Simulation summary

Ir2Co3 (No. 139), palladium atom occupying an iridium lattice site (Pd_Ir), sublattice concentration 1/10 / PBEsol / cell parameter a 2.632 Å / c 17.34 Å / mean dopant–neighbour distance over the 12 closest atoms 2.657 Å / change in average atomic volume 0.041 %
Sr2SnO4 (P42/ncm), Na substituting for Sr, 1 in 8 / DD-RSH-CAM / theoretical largest gap near E_F 3.603 eV / theoretical energy separation between the highest filled and lowest empty states 1.514 eV / net μ_spin per cell 1 μB / largest on-site spin moment 0.507 μB [measured: undoped Sr2SnO4 (Cmce): optical gap 4.6 eV (roughly, at an unstated temperature, by optical absorption)]
Mn2GeI6 (No. 162), atomically thin sheet, 1-layer / LDA (remark: not the ground state) / electron affinity (EA) 3.87 eV
Fe2NiTe2 (Ibam), sheet, 1 layer / LDA (remark: doubtful: it includes the strain energy of another functional's geometry) / ΔE_f 0.18 eV/atom